compound; symmetry; method; remark; formation energy [eV/atom]; experiment
AlCuNi2; #123; DFT (r2SCAN); -; -0.39; AlCuNi2 (alloy, Pm-3m): formation enthalpy = -155.6 kJ/mol (high-temperature direct reaction calorimetry)
Sc2N; #186; r2SCAN+rVV10; doubtful: it includes the strain energy of another functional's geometry; -1.48; -
Ga4TeSe2S; Pm; DFT (LDA); -; -0.51; -
AlLa2Te; #63; PET-MAD-S 1.6 (machine-learned potential); -; -1.14; -
Al2AuPt2Ru; #115; r2SCAN+SOC; -; -0.28; -
Al3GaIn2Sb6; #157; WC; doubtful: it includes the strain energy of another functional's geometry; -0.10; -
ordered CdSe0.8Te0.2; #160; DFT (LDA); -; -0.49; -
ordered Ta0.5Nb0.5W; #6; optB86b-vdW; -; -0.05; -
Au2TiMgSi2; #187; DFT (r2SCAN); -; -0.48; -
Ga12RuFe3; #38; hybrid DFT (HSE06); -; -0.09; -
yttrium disilicate; #227; OFR2; -; -3.20; -
Mo2WTaAs4; #25; hybrid DFT (HSE06); doubtful: it includes the strain energy of another functional's geometry; -0.29; -
strontium thioaluminate; #97; rSCAN; doubtful: it includes the strain energy of another functional's geometry; -1.69; -
Ca2Ba2SiGeO8; #6; DFT (LDA); doubtful: it includes the strain energy of another functional's geometry; -3.01; -
HfSc2SrO6; #148; DFT-PBEsol; -; -3.45; -
In5IrLa; #123; DFT (r2SCAN); -; -0.53; -